DFT results

r²SCANh run on K2InH2(BH4) (P2_1/c) finished: magnetic moment per atom = 0.00 μ_B/atom
r²SCAN run on lithium fluorosilicate (Li2SiF6) (P-31m) finished: atomic volume = 9.0 Å³ per atom
a learned potential, which relaxed it where DFT didn't run on EuBeSbO5 (C2/c) finished: V (MLIP-relaxed) = 11.37 Å³ per atom, ML-potential formation energy at its own relaxed geometry = -2.630 eV/atom, energy above the convex hull after relaxation with a machine-learned potential alone = 56 meV per atom
DD-r²SCANH with spin-orbit coupling run on RbK3O2 (P-4m2) finished: computed bandgap energy = 4.43 eV
r²SCAN run on Na2(ClO4)F (Pnma) finished: magnetic moment per atom = 0.00 μ_B/atom
r²SCAN run on LaRuSi (P4/nmm) finished: magnetic moment per atom = 0.00 μ_B/atom
r²SCAN+rVV10 run on BaAu2Te2 (Pnma) finished: heat of formation = -0.83 eV/atom
GGA-PBE run on hafnium monoboride (HfB) (C2/m) finished: bulk modulus = 184 GPa
GGA-PBE run on Li3Sn (R-3m) finished: mass density = 3.21 g/cm³, decomposition energy ΔEd (compound minus competing phases) = 43 meV per atom, E_coh = 2.35 eV/atom, Fermi-level density of states = 0.30 per eV per atom
GGA-PBE run on D022-Mn3Ga finished: computed bandgap energy = 0.00 eV [expt.: band gap 0 eV (tetragonal DO22, a metal, no gap)]
r²SCAN run on La2CuAgSb4 (P-4m2) finished: bulk modulus = 67 GPa
HSE run on RbCr3O8 (C2/m) finished: computed lowest direct bandgap = 3.15 eV
GGA-PBE run on PrCoO3 (P63mc) (remark: 4f moments left out) finished: magnetic moment per atom = 0.00 μ_B/atom
r²SCAN run on α′-Ag3In (Pm-3m) finished: atomic volume = 18.3 Å³ per atom [expt.: volume 17.79 Å³/atom (diffraction)]
r²SCAN+U run on Ni3Fe3O8 (Imm2) finished: computed bandgap energy = 0.58 eV
HSE run on BeSO4 (I-4) finished: computed lowest direct bandgap = 9.20 eV, mass density = 2.42 g/cm³, decomposition energy ΔEd (compound minus competing phases) = -208 meV per atom [expt.: density 2.443 g/cm³ (tetragonal, 298 K)]
r²SCAN run on NiFe2VO6 (C2) finished: computed bandgap energy = 0.70 eV
r²SCAN+rVV10 run on Tl2Bi2CuO5 (P4) finished: mass density = 7.57 g/cm³, E_coh = 3.80 eV/atom
r²SCAN+U run on vanadium(III) fluoride (VF3) (Fd-3m) finished: spin polarisation of the current along its most favourable direction = 0.0 %, maximum altermagnetic splitting ΔE_max = 0.00 eV, mean altermagnetic spin-splitting energy ⟨ΔE⟩ = 0.000 eV, energy of the lowest non-altermagnetic order relative to the lowest altermagnetic order = -15.2 meV per magnetic atom
HSE run on RbBeSb (P63/mmc) finished: heat of formation = -0.28 eV/atom
DD-r²SCANH with spin-orbit coupling run on KNbWO6 (Ima2) finished: computed bandgap energy = 5.46 eV
r²SCAN run on Mg4Ni2PtO8 (I4/mmm) finished: mass density = 5.97 g/cm³, decomposition energy ΔEd (compound minus competing phases) = 11 meV per atom, E_coh = 5.01 eV/atom
r²SCAN run on Gd5Ru2O12 (C2/m) finished: magnetic moment per atom = 0.00 μ_B/atom
HSE run on Ba2AuO2I (R-3m) finished: computed bandgap energy = 3.46 eV
r²SCAN run on FeB-type manganese monoboride (Pnma) finished: heat of formation = -0.47 eV/atom [expt.: formation enthalpy -75.3 kJ/mol (298 K)]
r²SCAN run on delta-vanadium(V) oxide finished: mass density = 3.95 g/cm³, decomposition energy ΔEd (compound minus competing phases) = 91 meV per atom, E_coh = 5.75 eV/atom [expt.: V2O5 (orthorhombic, Pmmn): cohesive energy 3802 kJ/mol (atomization energy at 0 K); V2O5 (rhombic, Pmmn): density 3.357 g/cm³ (291 K)]
r²SCAN run on Ti2ReRu3Ge2 (Pn-3m) finished: atomic volume = 14.0 Å³ per atom
r²SCAN run on CuSi4P3 (Cm) finished: magnetic moment per atom = 0.00 μ_B/atom
r²SCAN+U run on Li2MnVO4 (Pc) finished: mass density = 3.37 g/cm³, decomposition energy ΔEd (compound minus competing phases) = 69 meV per atom
r²SCAN run on SrSn3 (R-3m) finished: atomic volume = 29.7 Å³ per atom
PBEsol, harmonic run on Li8Cu2O5 (I4/m) finished: softest optical mode frequency at q = 0 in GGA-PBEsol (negative if unstable) = 154 1/cm, ω_max(Γ) (PBEsol, no NAC) = 629 1/cm, lowest phonon frequency at cell-doubling q-points (PBEsol, negative if imaginary) = 91 1/cm, largest imaginary phonon frequency from PBEsol (shown as negative, 0 if none) = 0 1/cm, PBEsol highest phonon frequency ω_max = 710 1/cm, mean vibrational frequency calculated with the PBEsol functional = 372 1/cm
r²SCAN run on Rh3Zn4 (I4/mmm) finished: mass density = 10.13 g/cm³, decomposition energy ΔEd (compound minus competing phases) = 41 meV per atom, E_coh = 3.58 eV/atom, Fermi-level density of states = 0.43 per eV per atom